Computed values

At the PBEsol level, NiPt4Fe5 in P4/mmm (-1.5% [001] uniaxial strain) shows a net magnetization of 1.6 μB/atom. At the PET-OMat-S (machine-learned potential) level, Al8Cu2Ni3Rh3 in P4/mmm shows an atomic volume of 13 Å³ per atom. According to PBEsol, La4RhLi3 in Pmm2 (on the lattice of La4RhCu3) has a bulk modulus K of 38 GPa. At the GW (G₀W₀@HSE06) level, SrBaO4 in C2/m shows a strong-absorption edge at α = 10 × 10⁴ cm⁻¹ of 6.925 eV, a spectral reflectance at 589 nm of 7.579 %, a refractive index at 589 nm of 1.760, a k (589 nm) of 0.000, a refractive index at 193 nm of 2.036 and a k (193 nm) of 0.036. According to r²SCAN+D3(BJ), C10H6F6N2O2 in P-1 (at 4 GPa) has an atomic volume of 8 Å³ per atom. In experiments on C10H6F6N2O2 (P-1) at ambient pressure, the volume is 10.64 Å³/atom (294 K, diffraction). According to r2SCAN, BiIn2NiPd in P3m1 has an atomic volume of 21 Å³ per atom. At the MS-B86bl level, AlAg2NaF6 in Fm-3m shows an atomic volume of 13 Å³ per atom. According to SOGGA11, IrMn3 in I4/mmm (+2.4% equibiaxial strain in (001)) has a D(E) averaged from about 0.2 eV below to about 0.2 eV above E_F of 1.552 states/eV per atom, a spin polarization near the Fermi level of 4.31 % and a maximum local spin moment of 0.351 μB. In the lab, unstrained IrMn3 (L12 (AuCu3 type), Pm-3m) shows an ordered moment of 2.6 μB (for Mn).